compound & space group & case & lab value & method & remark & result \\
\hline
Ba$_2$OTe & P4/mmm, No. 123 & - & Ba2OTe (P4/nmm): Debye temperature = 158 K (calorimetric, T^3 term of heat capacity) & PBEsol & - & Debye temperature from elastic constants 217.1 K \\
AlN$_2$V$_4$Zn & P$\bar{6}$m2, No. 187 & - & - & PBEsol & without LO-TO splitting & highest-frequency Γ mode without LO–TO splitting 653 cm⁻¹ \\
MgO$_2$Zn & P4/mmm, No. 123 & (3,3) superlattice & Mg0.5Zn0.5O (alloy): band gap = 4.5 eV (film, metastable solid solution) & evGW@r2SCAN & - & calculated energy gap 4.8 eV \\
Cd$_2$HgSe$_4$Zn & Cm, No. 8 & +1.6% (001) biaxial strain, out-of-plane dimension fixed & - & HSE06 & - & average nearest-neighbor distance 2.595 Å; shortest Hg–X distance (X in the first shell) 2.672 Å; distance from Hg to its farthest first-shell neighbor 2.702 Å \\
full-Heusler Fe$_2$MnSi & - & - & saturation moment per atom = 0.575 μB (saturation magnetization) & MS0 & - & total magnetic moment per atom 0.8 μB/atom \\
K3P & P63/mmc & - & - & PET-OMAD-S (machine-learned potential) & - & stiffness matrix element C44 5.17 GPa; Poisson's ratio (Voigt–Reuss–Hill average) 0.301; speed of sound (longitudinal, polycrystalline) 3.560 km/s; transverse wave speed c$_T$ in a polycrystalline solid 1.898 km/s; Debye temperature from elastic constants 194.6 K \\
AlH$_5$K$_2$ & P4/mmm, No. 123 & - & - & LDA & - & average electron effective mass 0.46 m0 \\
Cs4STe & R-3m & - & - & PET-OMat-S (machine-learned potential) & - & wavenumber of the lowest-lying optical phonon at the Brillouin zone centre (negative if imaginary) 31.56 cm⁻¹ \\
HfSiO4 & I41/amd & -1% biaxial strain in the (110) plane & unstrained HfSiO4 (I41/amd): volume = 10.73 Å³/atom (diffraction) & HSE06 & - & atomic volume 11 Å^3/atom \\
Pb$_6$S$_5$Se & P$\bar{3}$m1, No. 164 & - & - & MACE-MPA-0 (machine-learned potential) & - & atomic volume 28 Å^3/atom \\
ZrTe2 & R-3m & - & - & r2SCAN+D3(BJ) & - & atomic volume 31 Å^3/atom \\
CGe$_8$Sn$_3$ & P3m1, No. 156 & - & - & LDA & without LO-TO splitting & highest-frequency Γ mode without LO–TO splitting 611 cm⁻¹ \\
ScZn3GaSe6 & R3m & - & - & rVV10 & - & atomic volume 25 Å^3/atom \\
CsLiTe$_2$Zn & I$\bar{4}$m2, No. 119 & - & - & LDA & - & direction-averaged hole mass m$_h$ (harmonic mean) 0.407 m0 \\
Be$_3$Hg$_2$S$_6$Zn & P3m1, No. 156 & - & - & r²SCAN & without LO-TO splitting & highest-frequency Γ mode without LO–TO splitting 647 cm⁻¹ \\
infinite-layer SrCuO2 & P4/mmm & +3.6% uniaxial strain along [110] & - & MACE-MPA-0 (machine-learned potential) & - & strain-induced change in total energy 12.82 meV per atom; applied uniaxial stress (σ > 0 for tension) 8.307 GPa \\
C$_4$HfNb$_2$Ta & P3m1, No. 156 & - & - & PBEsol & doubtful: the cell is unstable against strain in DFT & stiffness matrix element C11 276.3 GPa; stiffness matrix element C12 296.4 GPa; stiffness matrix element C13 92.79 GPa; stiffness matrix element C33 277.6 GPa; stiffness matrix element C44 75.68 GPa \\
AlCu$_2$Ti & Fm$\bar{3}$m, No. 225 & uniaxially strained by -3% along [110] & unstrained AlCu2Ti (Fm-3m): volume = 13.66 Å³/atom (diffraction) & vdW-DF2 & - & atomic volume 14 Å^3/atom \\
LuNaSe$_2$ & R$\bar{3}$m, No. 166 & - & - & HSE12s & - & calculated smallest valence-to-conduction band gap at the same k-point 3.991 eV \\
Ag$_5$CaIn & I$\bar{4}$m2, No. 119 & - & - & HSE12s & - & electronic density of states near the Fermi level (within about 0.2 eV) 0.324 states/eV per atom \\
K2NiF4-type Ba$_2$O$_4$Sn & - & uniaxially strained by +1% along [110] & - & HSE06+BSE & - & real part of the complex refractive index at 589 nm with excitonic effects 2.139 \\
Mg$_3$O$_2$Se & Immm, No. 71 & - & - & r2SCAN+D3(BJ) & - & wavenumber of the lowest-lying optical phonon at the Brillouin zone centre (negative if imaginary) -200.5 cm⁻¹; ε$_∞$ (isotropic average) 4.122; n$_{avg}$ (long-wavelength limit, mean over directions) 2.030 \\
epsilon-Ag$_3$Sn & Pmmn, No. 59 & +1% isotropic strain within the (001) plane & - & r²SCAN & without LO-TO splitting & highest-frequency Γ mode without LO–TO splitting 146 cm⁻¹ \\
PbZnSe2 & Cm & on the lattice of CdZnSe2 & - & HSE06 & - & calculated energy gap 1.9 eV \\